DFT results

PBE gives Ga₃P₂As (space group P3m1) a calculated direct band gap of 0.940 eV.

PBE predicts that MoSeTe (space group P-3m1) has a calculated direct band gap of 1.206 eV.

Measurements on bulk InS (Pnnm) find a smallest direct gap of 2.44 eV (single crystal, 300 K, optical measurements). PBEsol+D3(BJ) predicts that a sheet of InS (space group C2/m) (2 layers) has a calculated direct band gap of 1.983 eV.

HSE03 predicts that a nanosheet of HfSSe (space group P-3m1) (thickness of 4 layers) has a calculated direct band gap of 2.135 eV.

PBE0@PBE predicts that Be₃ZnO₄ (space group Amm2) has a calculated direct band gap of 6.229 eV.

In experiments on CdZn3O4 (alloy, P63mc), the band gap is 2.46 eV (film, near-band-edge luminescence). LDA predicts that the (11-20) surface of CdZn3O4 (space group P3m1) (6.7 Å film) has a calculated direct band gap of 1.058 eV.

In experiments on bulk Ga2S3 (Cc), the band gap is 3.2 eV. PBE gives α′-gallium(III) sulfide (010) (space group Cc) (6.6 Å slab) a calculated direct band gap of 2.039 eV.

PBE0@PBE predicts that matlockite-type SrFBr (100) (10.4 Å slab) has a calculated direct band gap of 6.004 eV.